First-principles data

DD-RSH-CAM run on tetragonal K2TeCl4I2 (space group I4/mmm) finished: calculated band gap E_g = 2.95 eV
rVV10 run on ludlockite PbFe4As10O22, biaxial ε_∥ = +1%, (001) plane (remark: not the ground state) finished: calculated band gap E_g = 0.20 eV
DFT (PBEsol) run on C6H15N3O7 (space group P21), at 1.5 GPa finished: calculated band gap E_g = 3.76 eV
HSE06 hybrid DFT run on monoclinic Na2CaHfTe4 (space group P2/m), biaxial ε_∥ = +1%, (010) plane finished: calculated band gap E_g = 0.86 eV
mBJ run on vacancy-ordered double perovskite Cs2PtI6, biaxial ε_∥ = +1.5%, (111) plane finished: calculated band gap E_g = 1.14 eV [observed: unstrained Cs2PtI6 (Fm-3m): optical gap = 1.3 eV (powder, UV-vis-NIR with integrating sphere)]
evGW0@r2SCAN run on Na2HgSiS3Se (space group Cm) finished: calculated band gap E_g = 2.73 eV
rev-vdW-DF2 run on AsSe (space group C2/c), at 4.5 GPa finished: calculated band gap E_g = 0.31 eV [observed: AsSe (amorphous) at ambient pressure: optical gap = 2.0 eV (approximate)]
HSE12s run on CaAgAs (space group P-6m2) finished: calculated band gap E_g = 0.00 eV